Simulation summary

Within r2SCAN+rVV10, Cr₃Ir in Pm3̄n is found to have a cell volume per atom of 12.1 Å³ per atom. Experimentally, it has a volume of 12.85 Å³/atom (diffraction). Sr₂CoZnO₂S₂ in P3m1 (lattice fixed to that of Sr₂CoZnO₂Se₂) was studied in PBEsol (remark: doubtful: the gap is so narrow that the bands may be inverted), where its reciprocal of the direction-averaged inverse hole effective mass equals 1.606 m0. Within r2SCAN, Li₂V₂Se₃S in P3m1 is found to have a minimum optical phonon frequency ω_min at the Γ point (imaginary modes negative) of 53.11 cm⁻¹. Co3GaC in Pm-3m was studied in HSE06, where its cell volume per atom equals 9.9 Å³ per atom. Mg₂Sc₂Pd₃Pt₉ in Cm (Cm chemical order, 42% hetero-pairs) was studied in r2SCAN+SOC (remark: doubtful: it includes the strain energy of another functional's geometry), where its formation energy equals -0.80 eV per atom. Within GFN1-xTB (tight binding), WPd₇ in I4/mmm (at 1.5 GPa) is found to have a cell volume per atom of 15.6 Å³ per atom. Within LDA, Bi₂O₂S in Pnnm (at 1.5 GPa) (remark: doubtful: the cell's symmetry or starting geometry may have kept it from a lower structure) is found to have a theoretical band gap of 0.73 eV. Within PBEsol+SOC, MgMn₅Se₆ in P6̄2m is found to have a magnetic moment of 2.06 μB/atom.